Calculated properties

Q: What does PBEsol+SOC give for a neutral vacant Al site (Va_Al) in HAlSO5 (C2/c) (32 atoms per supercell)?
A: The computed widest gap near the Fermi level is 5.602 eV and the computed gap between filled and empty levels is 0.000 eV.

Task: estimate the MVS result for a neutral native S interstitial (S_i) in W4STe7 (Cm) (24 atoms per supercell).
Answer: computed widest gap near the Fermi level 0.278 eV and computed gap between filled and empty levels 0.278 eV

Task: estimate the r²SCAN+D3(BJ) result for a neutral vacant Cl site (Va_Cl) (site 3 of 3) in tantalum tetrachloride (TaCl4) (C2/m) (40 atoms per supercell).
Answer: computed widest gap near the Fermi level 0.948 eV and computed gap between filled and empty levels 0.273 eV

Task: estimate the LDA+U result for Li2NiO3 (C2/m).
Answer: computed widest gap near the Fermi level 1.275 eV and computed gap between filled and empty levels 1.275 eV

Q: What does DFT-PBEsol give for neutral Cu at an interstitial site (Cu_i) in stillwellite-type LaBSiO5 (P31) (24 atoms per supercell)?
A: The computed widest gap near the Fermi level is 2.060 eV and the computed gap between filled and empty levels is 0.119 eV.

Task: estimate the TPSSh result for a substitutional Pb impurity at the Sn site (Pb_Sn) in calcium orthostannate (Ca2SnO4) (Imma) (1 in every 4 substituted).
Answer: computed widest gap near the Fermi level 2.887 eV and computed gap between filled and empty levels 2.887 eV
As measured, undoped Ca2SnO4 (Pbam) has a band gap of 5.05 eV.

Task: estimate the r²SCAN50 result for a substitutional P impurity at the N site (P_N) (6-fold site) in BaHfN2 (P4/nmm) (1 in every 16 substituted).
Answer: computed widest gap near the Fermi level 4.555 eV and computed gap between filled and empty levels 4.555 eV
In experiments on undoped BaHfN2 (P4/nmm), the band gap is 2.17 eV (polycrystal, optical absorption edge).

Task: estimate the DFT-HSE06 result for orthorhombic strontium stannate (Pnma).
Answer: computed widest gap near the Fermi level 3.534 eV and computed gap between filled and empty levels 3.534 eV
When it is measured, the optical gap is 4.06 eV (perovskite).

Q: What does DFT-r2SCAN give for a substitutional Ba impurity at the Cs site (Ba_Cs) (site 2 of 2) in Cs3H2F (Immm) (1 in every 27 substituted)?
A: The computed widest gap near the Fermi level is 3.074 eV and the computed gap between filled and empty levels is 0.000 eV.

Task: estimate the DFT-PBEsol result for a neutral K-on-Rb antisite (site 2 of 2) in orthorhombic ordered Rb₀.₈K₀.₂I (Immm, no. 71) (periodic cell with 30 atoms).
Answer: computed widest gap near the Fermi level 3.786 eV and computed gap between filled and empty levels 3.786 eV

Task: estimate the DD-r²SCANH result for YWN3 (R3c).
Answer: computed widest gap near the Fermi level 2.409 eV and computed gap between filled and empty levels 2.409 eV

Q: What does HISS give for a substitutional In impurity at the Al site (In_Al) in a sheet of MgAl2Se4 (1 in every 8 substituted)?
A: The computed widest gap near the Fermi level is 2.456 eV and the computed gap between filled and empty levels is 2.456 eV.

Q: What does HSE06+D3(BJ) give for S substituting for Te in tetradymite-type Sb2SeTe2 (R-3m) (1 in 14)?
A: The computed widest gap near the Fermi level is 0.501 eV and the computed gap between filled and empty levels is 0.501 eV.
Measurements on undoped Sb2SeTe2 (R-3m) find a band gap of 0.34 eV (296 K, optical transmission).

Q: What does DD-r²SCANH give for a substitutional F impurity at the O site (F_O) (3-fold site) in Mg2WO5 (Cmcm) (1 in every 30 substituted) (remark: doubtful)?
A: The computed widest gap near the Fermi level is 2.656 eV.

Q: What does DFT-HSE06 give for Cs2PbZn2S4 (C2/m)?
A: The computed widest gap near the Fermi level is 2.339 eV and the computed gap between filled and empty levels is 2.339 eV.

Q: What does DFT-HSE06 give for a substitutional Sb impurity at the As site (Sb_As) in BaPtAs2O8 (C2/m) (1 in every 6 substituted)?
A: The computed widest gap near the Fermi level is 3.342 eV and the computed gap between filled and empty levels is 3.342 eV.

Task: estimate the DFT-PBEsol result for Rb2PdSe2 (Immm).
Answer: computed widest gap near the Fermi level 0.845 eV and computed gap between filled and empty levels 0.845 eV

Q: What does HSE06+SOC give for a substitutional Bi impurity at the In site (Bi_In) in WZ indium arsenide (1 in every 18 substituted)?
A: The computed widest gap near the Fermi level is 0.241 eV, the computed gap between filled and empty levels is 0.241 eV and the largest spin moment on one atom is 0.000 μB.
Measurements on InAs (wurtzite, P63mc) find a band gap of 0.44 eV (nanostructure, 300 K, polarized photocurrent spectroscopy).

Q: What does DFT-r2SCAN give for a neutral vacant O site (Va_O) in YAlCO (P63mc) (32 atoms per supercell)?
A: The computed widest gap near the Fermi level is 0.923 eV and the computed gap between filled and empty levels is 0.923 eV.

Q: What does WC give for bridgmanite (magnesium metasilicate) (Pnma)?
A: The computed widest gap near the Fermi level is 6.008 eV and the computed gap between filled and empty levels is 6.008 eV.
When MgSiO3 (enstatite, Pbca) is measured, the band gap is 8.8 eV (300 K, normal-incidence specular reflectance).

Q: What does DD-RSH-CAM give for a substitutional Ta impurity at the vanadium site (Ta_V) in NaVO2F2 (P21) (1 in every 4 substituted)?
A: The computed widest gap near the Fermi level is 6.512 eV and the computed gap between filled and empty levels is 6.512 eV.

Q: What does HISS give for molybdite (molybdenum trioxide)?
A: The computed widest gap near the Fermi level is 3.900 eV and the computed gap between filled and empty levels is 3.900 eV.
Measurements on it find a band gap of 3.0 eV (orthorhombic layered).

Q: What does r²SCAN+D3(BJ)-ATM give for InGa4As5 (Cm)?
A: The computed widest gap near the Fermi level is 0.756 eV and the computed gap between filled and empty levels is 0.756 eV.
In the lab, Ga0.8In0.2As (alloy, F-43m) shows a band gap of 1.13 eV (film, 300 K, direct; epitaxial single crystal on (100) GaAs, n = 1e17-1e18 cm-3, electroreflectance).

Q: What does DFT-HSE06 give for a substitutional Pd impurity at the Mg site (Pd_Mg) in dimagnesium carbide (Mg2C) (Fm-3m) (with 6.25% palladium)?
A: The computed widest gap near the Fermi level is 0.981 eV, the computed gap between filled and empty levels is 0.000 eV, the net spin moment of the cell is 2 μB and the largest spin moment on one atom is 0.432 μB.

Task: estimate the HISS result for a neutral Zn interstitial in MgHgZnS3 (P3m1) (48-atom cell).
Answer: computed widest gap near the Fermi level 1.784 eV and computed gap between filled and empty levels 1.784 eV

Task: estimate the HLE16 result for a neutral vacant Hf site (Va_Hf) (site 1 of 3) in Hf3S2Se2Te2 (C2) (27 atoms per supercell) (remark: doubtful: the cell, or its vacuum, may be too small for this result).
Answer: computed widest gap near the Fermi level 0.813 eV and computed gap between filled and empty levels 0.000 eV

Task: estimate the DFT-HSE06 result for Zn substituting for In (site 1 of 2) in RbAcIn2Br6 (R3) (1 in 6).
Answer: computed widest gap near the Fermi level 1.193 eV, computed gap between filled and empty levels 1.097 eV, net spin moment of the cell 1 μB and largest spin moment on one atom 0.360 μB

Q: What does evGW0@r²SCAN give for Hg3ZnS4 (P-43m)?
A: The computed widest gap near the Fermi level is 0.573 eV and the computed gap between filled and empty levels is 0.573 eV.

Task: estimate the HSE06+D3(BJ) result for a neutral vacant Te site (Va_Te) in zinc telluride (ZnTe) (P-3m1) (36 atoms per supercell).
Answer: computed widest gap near the Fermi level 1.847 eV and computed gap between filled and empty levels 1.847 eV
When undoped ZnTe (F-43m) is measured, the band gap is 2.39 eV (2 K).

Task: estimate the DFT (LDA) result for double perovskite MgLa2GeO6.
Answer: computed widest gap near the Fermi level 4.506 eV and computed gap between filled and empty levels 4.506 eV

Q: What does M11 give for a substitutional Hg impurity at the Cd site (Hg_Cd) in CsMg2Cd2As3 (Pmmm) (1 in every 8 substituted)?
A: The computed widest gap near the Fermi level is 5.283 eV and the computed gap between filled and empty levels is 5.283 eV.

Q: What does DFT-PBEsol give for Cs2TiF6 (Fm-3m)?
A: The computed widest gap near the Fermi level is 5.201 eV and the computed gap between filled and empty levels is 5.201 eV.